Crystal & Space group & Case & lab value & Theory & Remark & Result \\
\hline
MgZr3C2 & P63/mmc & neutral Ar interstitial, 36-atom cell & - & r2SCAN+D3(BJ)-ATM & - & DOS within ~0.4 eV of E$_{F}$ 0.478 states/eV per atom \\
Na$_{2}$TlPO$_{4}$ & I$\bar{4}$2m & (100) facet, 11.2-Å-thick slab & - & PBEsol & - & ionization potential 5.80 eV \\
CdZn$_{3}$SnO$_{6}$ & R3m & neutral V$_\text{O}$ defect (next to 4 Zn), 33-site supercell & - & LDA & - & theoretical energy of the lowest unoccupied state relative to the highest occupied state 0.000 eV \\
Ta3MoC4 & Pm-3m & - & - & RPA@r2SCAN & - & formation energy from the elements -0.51 eV/atom \\
WIr$_{3}$Co$_{2}$ & - & slab cut parallel to the (110) plane, ~8 Å thick, indexed on the ordered crystal's axes, outermost Co replaced by Ru & - & HISS & - & net spin moment 0.58 Bohr magnetons per atom \\
Pd$_{4}$Te$_{5}$S$_{3}$ & P3m1 & - & - & HSE06 & - & DOS within ~0.4 eV of E$_{F}$ 0.352 states/eV per atom \\
Pb$_{4}$SnS$_{4}$Se & Imm2 & (010) facet, 11.8-Å-thick slab & - & r2SCAN+rVV10+SOC & doubtful: it includes the strain energy of another functional's geometry & surface energy per unit area 0.25 J/m² \\
PdAg2GaF6 & P-1 & neutral Pd-on-Ag antisite, 30-atom cell, from the pure elements & - & rev-vdW-DF2 & doubtful: it includes the strain energy of another functional's geometry & formation energy 1.36 eV \\
CaRuBN & P4/nmm & P substituting for N, 1 in 8 & - & r2SCAN & - & DOS within ~0.4 eV of E$_{F}$ 0.349 states/eV per atom \\
Al$_{13}$Ge$_{2}$P$_{10}$Sb$_{5}$ & C2 & far configuration & - & HISS & doubtful & theoretical largest energy gap near the Fermi level 0.705 eV \\
TaSiC$_{2}$ & P$\bar{4}$m2 & - & - & r2SCAN & - & DOS within ~0.4 eV of E$_{F}$ 0.254 states/eV per atom \\
Ga4TaNb3O16 & C2 & - & - & PBEsol & - & electron effective mass m* 1.06 m_e \\
In$_{5}$Ga$_{3}$Se$_{5}$S$_{3}$ & P3m1 & Hg$_\text{Ga}$ defect (site 2 of 3), Hg doping level: 11.1% & - & r2SCAN+D3(BJ) & doubtful & total magnetic moment per cell 0.125 Bohr magnetons; largest atomic spin magnetic moment 0.011 Bohr magnetons \\
tetragonal WO$_{3}$ & P4/ncc & - & WO3 (P21/c): band gap = 2.76 eV & HSE06 & - & theoretical largest energy gap near the Fermi level 2.359 eV; theoretical energy of the lowest unoccupied state relative to the highest occupied state 2.359 eV \\
Al$_{7}$As$_{4}$Sb$_{3}$ & Cm & neutral Sb$_\text{As}$ defect (site 1 of 4), 28-site supercell & Al7As4Sb3 (alloy, F-43m): band gap = 1.64 eV (film, photocurrent spectrum) & TASK & - & theoretical largest energy gap near the Fermi level 1.694 eV; theoretical energy of the lowest unoccupied state relative to the highest occupied state 1.694 eV \\
Y$_{5}$Sb$_{3}$ & P6$_{3}$/mcm & Lu$_\text{Y}$ defect (15-fold site), substituted fraction x = 1/20 & - & HSE06 & - & DOS within ~0.4 eV of E$_{F}$ 0.609 states/eV per atom \\